{"formula": "rhombohedral Dy2S3 (dysprosium(III) sulfide)", "sg": "R-3c", "expt.": "Dy2S3 (Th3P4 type, I-43d): optical gap = 3.0 eV (approximate absorption edge, composition near Dy2S3)", "xc": "hybrid DFT (HSE06)", "remark": "4f levels left out", "calculated smallest direct gap [eV]": 3.63}
{"formula": "orthorhombic Al2CO (aluminum monoxycarbide)", "sg": "Pna21", "xc": "hybrid DFT (HSE06)", "calculated smallest direct gap [eV]": 4.42}
{"formula": "trigonal CsNaThF6", "sg": "P-3", "xc": "DFT (r2SCAN)", "calculated smallest direct gap [eV]": 7.44}
{"formula": "orthorhombic CsCuHfSe3", "sg": "Cmcm", "expt.": "band gap = 1.2 eV (powder, diffuse reflectance)", "xc": "DFT (PBE)", "calculated smallest direct gap [eV]": 0.39}
{"formula": "Sr2MnGe2O6N", "sg": "P-421m", "xc": "DFT (r2SCAN)", "calculated smallest direct gap [eV]": 1.68}
{"formula": "hexagonal Lu2O2S (lutetium oxysulfide)", "sg": "P63/mmc", "expt.": "Lu2O2S (P-3m1): band gap = 4.48 eV (powder, diffuse reflectance)", "xc": "hybrid DFT (HSE06)", "calculated smallest direct gap [eV]": 4.04}
{"formula": "monoclinic K2AgPtCl6", "sg": "P21/c", "xc": "HSEsol", "calculated smallest direct gap [eV]": 1.11, "calculated band gap with SOC [eV]": 0.98, "density [g/cm^3]": 3.98, "energy relative to competing phases [meV per atom]": 68}
{"formula": "monoclinic RbGd3O4F2", "sg": "P21/m", "xc": "hybrid DFT (HSE06)", "calculated smallest direct gap [eV]": 4.93, "density [g/cm^3]": 6.73}
{"formula": "orthorhombic Ba3SbI3", "sg": "Pmma", "xc": "r²SCAN+rVV10", "calculated smallest direct gap [eV]": 1.00}
{"formula": "TiO2", "sg": "C2/m", "expt.": "TiO2 (anatase, I41/amd): smallest direct gap = 3.5 eV", "xc": "DFT (r2SCAN)", "calculated smallest direct gap [eV]": 3.49}
{"formula": "Cs2P2S6", "sg": "Immm", "xc": "hybrid DFT (HSE06)", "calculated smallest direct gap [eV]": 2.93}
{"formula": "orthorhombic NaFeO2 (sodium ferrite)", "sg": "Pmc21", "xc": "r²SCAN+U", "calculated smallest direct gap [eV]": 3.64}
{"formula": "low kalsilite (KAlSiO4)", "xc": "hybrid DFT (HSE06)", "calculated smallest direct gap [eV]": 6.43}
{"formula": "orthorhombic B2H6 (diborane(6))", "sg": "Cmce", "xc": "hybrid DFT (HSE06)", "calculated smallest direct gap [eV]": 6.12}
{"formula": "gamma-tantalum oxynitride", "expt.": "smallest direct gap = 2.59 eV (powder, optical)", "xc": "DFT (PBE)", "calculated smallest direct gap [eV]": 2.48}
{"formula": "orthorhombic CoVO4", "sg": "Pnc2", "xc": "hybrid DFT (HSE06)", "calculated smallest direct gap [eV]": 2.52}